1. 3R-InSe, atomically thin sheet, 3 monolayers: PBE+D3(BJ) conduction band minimum below the vacuum level 4.70 eV; vs experiment: InSe (layered, R3m): electron affinity = 4.45 eV (few layers)
2. ZrZnO3 (11-20) [R3c], 7.9-Å-thick slab: GGA-PBEsol conduction band minimum below the vacuum level 3.30 eV
3. HfO2 (100) [P42/nmc], 7.0-Å-thick slab: DFT-LDA conduction band minimum below the vacuum level 2.40 eV; vs experiment: HfO2 (phase not stated): electron affinity = 2.7 eV
4. O1-NiO2, atomically thin sheet, 1 ML: PBE+D3(BJ) conduction band minimum below the vacuum level 6.90 eV
5. LaBiI6, neutral La-on-Bi antisite in a sheet, 32-atom cell: HSE conduction band minimum below the vacuum level 3.44 eV
6. ordered CdBeS1.5Te0.5 (11-20) [P3m1], 3.9-Å-thick slab: GGA-PBEsol conduction band minimum below the vacuum level 3.06 eV
7. Pb3Sn4GeSe8, atomically thin sheet: GGA-PBE (remark: doubtful) conduction band minimum below the vacuum level 3.16 eV
8. GeSi2N4 [P21/m], (010) surface, 7.4 Å film: GGA-PBEsol conduction band minimum below the vacuum level 4.90 eV
9. cristobalite SiO2 (001) [P41212], 5.2-Å-thick slab: GGA-PBE conduction band minimum below the vacuum level 4.21 eV; vs experiment: SiO2 (amorphous): electron affinity = 0.9 eV (300 K, approximate)
10. GaP (110), 3.9-Å-thick slab: HSE06@PBE conduction band minimum below the vacuum level 3.45 eV; vs experiment: electron affinity = 3.74 eV ((110) face, photoemission ionisation energy less the band gap)
11. wurtzite LiBr (10-10) [P63mc], 3.6-Å-thick slab: GGA-PBE conduction band minimum below the vacuum level 1.89 eV
12. Mo2WS6 [Cm], atomically thin sheet, 1 ML: DFT-LDA conduction band minimum below the vacuum level 4.33 eV